First-principles data

When Ir8MnRe (P4/m) (120° spin spiral) is calculated with HSE06, the highest spin moment of any atom is 3.909 μ_B.
When Fe3N8 (R-3m) (spins parallel) is calculated with r²SCAN, the highest spin moment of any atom is 1.161 μ_B.
When Cl6CuNiRb2 (P-3m1) is calculated with HSE12s, the highest spin moment of any atom is 1.726 μ_B.
We ran MS2 on Li2MnSe4Si (I-42m) (+1.5% equibiaxial strain in (001)) and found that its highest spin moment of any atom is 4.310 μ_B.
We ran LDA on MnSb2Sr (P4/nmm) (+1.5% biaxial strain in (001), no Poisson relaxation) and found that its highest spin moment of any atom is 3.594 μ_B. Experimentally, unstrained MnSb2Sr (orthorhombic Pnma) has an ordered moment of 3.8 μB (for Mn, neutron diffraction).
When CuO8V3 (C2/m) is calculated with r²SCAN (remark: doubtful), the highest spin moment of any atom is 0.745 μ_B, the density of states within about 0.4 eV of the Fermi energy is 0.271 states/eV per atom and the spin polarization P close to the Fermi level is 25.72 %.
When ErKS2 (P6_3/mmc) is calculated with GGA-PBEsol, the highest spin moment of any atom is 2.788 μ_B.
When Cu2HfMnS4 (I-42m) (+2% equibiaxial strain in (010)) is calculated with vdW-DF-C09, the highest spin moment of any atom is 4.301 μ_B.
We ran HSE06+D3 on C6H16CoN10O8 (P-1) (+3.6% equibiaxial strain in (001)) and found that its highest spin moment of any atom is 2.759 μ_B.
We ran r²SCAN on Ag2F6U (P-62m) and found that its highest spin moment of any atom is 1.693 μ_B.
We ran GGA-PBEsol on FeNbGe2 (Pmmn) (spins parallel) and found that its highest spin moment of any atom is 2.447 μ_B, its density of states within about 0.4 eV of the Fermi energy is 0.639 states/eV per atom and its spin polarization P close to the Fermi level is -31.06 %.
We ran r²SCAN on CoMg2N4P (I-42m) and found that its highest spin moment of any atom is 2.748 μ_B.